Calculated properties

1. Ni₃In₂Bi₂ in C2/m, No. 12, (110) slab, film thickness 7.9 Å: DFT (r2SCAN) E_vac − EF 4.24 eV
2. Sn₃Ge₃SeS₂Te₃ in Cm, No. 8, (010) slab, film thickness 12.4 Å: HSE06@PBE CBM depth below vacuum 3.81 eV
3. KLiBi₂O₆ in R32, No. 155: MACE-MPA-0+D3(BJ) (machine-learned potential) (remark: doubtful: the cell and its end members may not have kept one structure) energy relative to the composition-weighted average of LiBiO₃ and KBiO₃ in their R-3c forms 58.71 meV per atom
4. HfTiSi₂ in P2₁/m, No. 11, (010) slab, film thickness 7.4 Å: PET-OMAD-S (machine-learned potential) E_surf 2.07 J/m²
5. wurtzite aluminum phosphide, (11-20) slab, film thickness 5.8 Å: DFT (PBEsol) E_surf 0.97 J/m²
6. Cd₈Zn₄Se₅S₃Te₄ in P1, No. 1: PBE+D3 theoretical bandgap energy 0.72 eV
7. W2C in Pbcn, B substituting for C, 1 in 8: DFT-LDA (remark: doubtful: it includes the strain energy of another functional's geometry) substitution energy E_sub -0.24 eV
8. AlBN₂ in P3m1, No. 156, (11-20) slab, film thickness 5.7 Å: PW91 CBM depth below vacuum 2.75 eV
9. K₄ZnP₂ in R-3m, No. 166, (11-20) slab, film thickness 11.3 Å: LAK CBM depth below vacuum 2.03 eV
10. Si₃N₄ (silicon nitride), film with its surfaces parallel to the (0001) planes, roughly 7 Å in thickness, outermost N sites occupied by Sb: PBE+D3(BJ) CBM depth below vacuum 3.69 eV
11. TaVO₅ in P2₁/m, No. 11, (010) slab, film thickness 5.6 Å: PBE+U CBM depth below vacuum 4.40 eV
12. YNiAl in P-62m: r2SCAN+rVV10 average volume per atom 17.9 Å³ per atom
13. rock salt thallium bromide in Fm-3m, No. 225: PW91 theoretical bandgap energy 1.96 eV [experiment: TlBr (Pm-3m): band gap = 2.68 eV]
14. YLuO₃ in P-3m1, No. 164: DFT (PBE) a-axis length 3.618 Å, unit cell dimension c 11.65 Å, mass density 7.840 g/cc, average nearest-neighbor distance ⟨dNN⟩ 2.249 Å, minimum atomic pair distance r_min 2.165 Å
15. CSi₃ in Cm, No. 8: rSCAN electronic density of states near the Fermi level (within about 0.4 eV) 0.184 states/eV per atom
16. cotunnite (lead chloride), (100) slab, film thickness 7.5 Å: optB86b-vdW E_vac − E_VBM 5.81 eV
17. In₃GaP₄ in Cm, No. 8: PBE+D3 (remark: doubtful: it includes the strain energy of another functional's geometry) formation enthalpy -0.31 eV atom⁻¹
18. CsNaF₂ in R-3m, No. 166, (11-20) slab, film thickness 9.5 Å: DFT (PBEsol) E_vac − E_VBM 4.97 eV
19. PbCdSeTe in R3m, No. 160, (11-20) slab, film thickness 6.4 Å: rev-vdW-DF2 E_surf 0.36 J/m²
20. zinc blende cadmium sulfide: DFT (r2SCAN) average volume per atom 25.5 Å³ per atom [experiment: volume = 24.81 Å³/atom (diffraction)]
21. TiSb2 in I4/mcm, (101) surface, 8.7 Å film: DFT-LDA (remark: doubtful: it includes the strain energy of another functional's geometry) E_surf 1.14 J/m²
22. Li₂GeSe₃ in Cc, No. 9: PET-MAD-S 1.6 (machine-learned potential) formation enthalpy -0.91 eV atom⁻¹
23. α-molybdenum trioxide: r2SCAN+rVV10 directionally averaged hole effective mass (harmonic mean) 1.627 m₀
24. Sn₃Ge in C2/c, No. 15, (001) slab, film thickness 7.9 Å: DFT (PBEsol) E_surf 0.49 J/m²
25. InAlPSb in P3m1, (11-20) surface, 6.4 Å film: DFT (PBE) CBM depth below vacuum 4.59 eV
26. FeNiSi₄ in R-3m, No. 166: DFT-LDA formation enthalpy -0.41 eV atom⁻¹
27. Nb₂S₃Se in P-6m2, No. 187: PBE+D3(BJ) a-axis length 3.333 Å, unit cell dimension c 24.04 Å
28. In₃NPAs in P3m1, No. 156, neutral P vacancy (VP), supercell size: 24 atoms, reference: pure elements: MACE-MPA-0 (machine-learned potential) formation enthalpy 1.57 eV
29. zinc-blende GaSb in F-43m, (110) surface, 4.3 Å film: DFT (PBEsol) E_vac − E_VBM 4.85 eV [experiment: ionisation energy = 4.76 eV (single crystal, (110) face, photoelectric threshold)]
30. HfWC in P3m1: SevenNet-l3i5 (machine-learned potential) bulk modulus B 246 GPa
31. TiSiN₂O in P2₁, No. 4: PBE+U bulk modulus B 86 GPa
32. SiP₂ (silicon diphosphide) in Pbam, No. 55, neutral Si vacancy (VSi) (site 2 of 2), 48 atoms/cell: PBE+D3(BJ) mean outward relaxation of the nearest neighbours around the defect -0.602 Å, max. displacement of host atoms 2.152 Å